Within MACE-MPA-0 (machine-learned potential), Mg1 O4 Zn3 (P3m1, no. 156) is found to have a K_0 of 128 GPa.

Within SevenNet-l3i5 (machine-learned potential), Mg3 O1 Sn1 (Pm-3m, no. 221) is found to have a K_0 of 87 GPa.

wurtzite CdTe (P63mc) was studied in GGA-PBE, where its K_0 equals 38 GPa. Experiment gives CdTe (F-43m) a bulk modulus of 42.4 GPa.

Hg6 Se7 Sn2 Te1 (Pm, no. 6) was studied in PET-OMAD-S (machine-learned potential), where its K_0 equals 42 GPa.

Nb1 Ni1 Si1 (F-43m, no. 216) was studied in GGA-PBEsol, where its K_0 equals 192 GPa.

Within GGA-PBE, Hg1 Mg1 Se1 Te1 (R3m, no. 160) is found to have a K_0 of 38 GPa.

Within PET-OMat-S (machine-learned potential), Cr1 Ga6 La1 Sm1 (F-43m, no. 216) is found to have a K_0 of 69 GPa.

Within SevenNet-l3i5 (machine-learned potential), Cs2RbF3 (I4/mmm) is found to have a K_0 of 20 GPa.

Within PET-MAD-S 1.6 (machine-learned potential), Al2 In1 N6 Y3 (P3m1, no. 156) is found to have a K_0 of 136 GPa.

LiSrN (P42/mmc) was studied in PET-MAD-S 1.6 (machine-learned potential), where its K_0 equals 55 GPa.

orthorhombic GeTe was studied in rVV10, where its K_0 equals 28 GPa. Experiment gives GeTe (R3m) a bulk modulus of 36.7 GPa (resonant ultrasound spectroscopy at room temperature).

Within GFN1-xTB (tight binding), Mo4 S3 Se4 Te1 (P3m1, no. 156) (remark: doubtful: it relaxed to a cell whose proportions differ from the given one's by over 8%) is found to have a K_0 of 51 GPa.

Within GGA-PBEsol, Bi3 Sb1 (Pm, no. 6) is found to have a K_0 of 39 GPa.

fluorite HfO2 was studied in GGA-PBEsol, where its K_0 equals 272 GPa. When HfO2 (PbCl2 type, Pnma) is measured, the bulk modulus is 340 GPa.

Within PET-MAD-S 1.6 (machine-learned potential), TaRe3S4Te4 (R3m) is found to have a K_0 of 66 GPa.

Within MACE-MPA-0 (machine-learned potential), Fe6 Mn1 Pd1 (P4/mmm, no. 123) is found to have a K_0 of 153 GPa.

Within GGA-PBEsol, Ge1 Sn1 (P6_3mc, no. 186) is found to have a K_0 of 53 GPa.

B2 LiPd was studied in GGA-PBE, where its K_0 equals 74 GPa.

As4 Cs4 Ga1 V1 (I222, no. 23) was studied in PET-OMat-S (machine-learned potential), where its K_0 equals 15 GPa.

Ni (Fm-3m) was studied in GGA-PBEsol, where its K_0 equals 226 GPa. When it is measured, the bulk modulus is 186 GPa (fcc).

Within PET-MAD-S 1.6 (machine-learned potential), Au4Cd (R-3m) is found to have a K_0 of 109 GPa.

Within GGA-PBEsol, C2 Si1 Ti1 (P3m1, no. 156) is found to have a K_0 of 190 GPa.

Se1 Te1 Zr1 (P3m1, no. 156) was studied in PBE+D3(BJ), where its K_0 equals 32 GPa.

Within PET-OMat-S (machine-learned potential), Ta2MoN3 (P-6) is found to have a K_0 of 306 GPa.

Within r²SCAN, rock-salt AlP (Fm-3m) is found to have a K_0 of 110 GPa. When AlP (F-43m) is measured, the bulk modulus is 95 GPa.

Within PET-MAD-S 1.6 (machine-learned potential), C1 N3 Ta2 Ti2 (Pmm2, no. 25) is found to have a K_0 of 273 GPa.

W was studied in PET-OMAD-S (machine-learned potential), where its K_0 equals 295 GPa. When W (Im-3m) is measured, the bulk modulus is 308 GPa (bcc, earlier compression experiment).

AlNbO4 (Cmmm) was studied in GGA-PBE, where its K_0 equals 205 GPa.

Within DFT-LDA, Br2 Ni1 (P-3m1, no. 164) is found to have a K_0 of 31 GPa. Experimentally, Br2 Ni1 (R-3m) has a bulk modulus of 26.8 GPa.

Within PET-OMat-S (machine-learned potential), Ge3 Na1 Pt1 (I4mm, no. 107) is found to have a K_0 of 65 GPa.

Within EAM (force field), Al11 Ti3 W2 (P4mm, no. 99) is found to have a K_0 of 78 GPa.

InAl2 (Immm) was studied in PET-MAD-S 1.6 (machine-learned potential), where its K_0 equals 62 GPa.